Formula	Space group	System	experiment	Method	Remark	Result
ZrTiO4	I-4m2	+2% biaxial strain in the (001) plane, other dimensions held	unstrained ZrTiO4 (alloy, Pbcn): band gap = 3.65 eV (diffuse reflectance at room temperature)	GW (G0W0 from PBEsol)	-	calculated band gap 3.81 eV
PtNiGa2	P4/mmm	-	-	DFT-PBEsol	-	lattice constant a 3.000 Å; density 12.21 g/cm³; mean distance to the nearest neighbour 2.556 Å
CuAsF4	R-3m	-	-	SevenNet-0 (machine-learned potential)	-	energy of formation -1.50 eV per atom
ZrTiCrN3	P3m1	on the lattice of ZrTiMoN3	-	DFT-PBEsol	-	net moment 0.37 μB per atom
WRu2	P-3m1	-	-	PET-OMat-S (machine-learned potential)	-	shear modulus (Hill average) 67.33 GPa; Young's modulus (Hill average) 186.8 GPa; elastic constant C11 421.2 GPa; elastic constant C12 257.1 GPa; elastic constant C13 163.6 GPa; elastic constant C33 467.6 GPa
TiO2(B)	C2/m	-	TiO2 (phase not stated): formation enthalpy = -944 kJ/mol, or -3.261 eV/atom (298 K)	DFT-PBE	doubtful: it includes the strain energy of another functional's geometry	energy of formation -3.02 eV per atom
WC2	P6222	-	-	rev-vdW-DF2	doubtful: it includes the strain energy of another functional's geometry	energy of formation 1.10 eV per atom
SrPbTi2O6	I4mm	-	Pb0.5Sr0.5TiO3 (alloy): optical gap = 3.55 eV (film)	DFT-PBE	-	calculated band gap 1.87 eV
fluorite-type Al2Cu	-	+3% biaxial strain in the (001) plane, other dimensions held	-	DFT-PBEsol	-	lowest optical phonon at the zone centre (negative if imaginary) 235.5 cm⁻¹
Pb3Sn2S2Se3	R3m	-	-	DFT-PBEsol	-	elastic constant C44 50.14 GPa; Poisson's ratio (Hill average) 0.264; longitudinal speed of sound in a polycrystal 3.668 km/s; transverse speed of sound in a polycrystal 2.077 km/s; elastic Debye temperature 230.9 K
NbMoTe4	P-6m2	-4.5% uniaxial strain along [11-20]	-	rVV10	-	lattice constant a 3.679 Å; lattice constant c 14.21 Å; density 7.179 g/cm³; mean distance to the nearest neighbour 2.787 Å; shortest distance from Nb to its first shell of neighbours 2.817 Å; longest distance from Nb to its first shell of neighbours 2.843 Å
SnSi4Ge5	Imm2	-1% biaxial strain in the (001) plane	-	DFT-r2SCAN	-	lattice constant a 3.954 Å; lattice constant b 19.79 Å; lattice constant c 5.696 Å; density 4.427 g/cm³; mean distance to the nearest neighbour 2.407 Å; shortest distance from Si to its first shell of neighbours 2.383 Å
laitakarite (Bi4Se3)	-	+1.6% biaxial strain in the (0001) plane, other dimensions held	-	PBE+D3(BJ)	-	calculated band gap 0.00 eV
GePH6F	-	isolated sheet	-	DFT-PBEsol	doubtful	electron affinity 3.06 eV
CuInSn2O6	Pmm2	-1.2% uniaxial strain along [001]	-	DFT-PBEsol	-	density of states within about 0.2 eV of the Fermi level 0.235 states/eV per atom; spin polarisation near the Fermi level -69.06 %; largest spin moment on one atom 0.150 μB; energy relative to the unstrained cell 0.554 meV/atom; uniaxial stress, positive in tension -1.120 GPa
SnSb2Te4	R-3m	+0.8% biaxial strain in the (0001) plane	-	rev-vdW-DF2	doubtful: the gap is so narrow that the bands may be crossed or inverted	calculated smallest direct gap 0.055 eV
B2 RuAl	Pm-3m	-	bulk modulus = 208 GPa (polycrystal, experimental column of Table 8)	DFT-PBE	-	bulk modulus 203 GPa
GeZr3O8	P-4m2	-	-	DFT-PBEsol	-	mean electron mass 0.35 electron masses
W2Mo5	C2/m	at 5 GPa	-	DFT-r2SCAN	-	calculated band gap 0.00 eV
Cd4Zn4Te7Se	P3m1	-	-	Stillinger-Weber (force field)	-	bulk modulus 51 GPa
HfZrGe2O8	P2	-	-	MACE-MPA-0 (machine-learned potential)	-	volume 12.6 Å³ per atom
3R-WS2	-	-	volume = 17.74 Å³/atom (diffraction)	PBE+D3(BJ)	-	volume 17.4 Å³ per atom
YScAlN3	P3m1	+0.5% biaxial strain in the (0001) plane	-	DFT-PBEsol	-	volume 11.3 Å³ per atom
RbLaGe2O6	P4/mmm	-	-	MACE-MPA-0 (machine-learned potential)	without LO-TO splitting	top optical phonon 626 cm⁻¹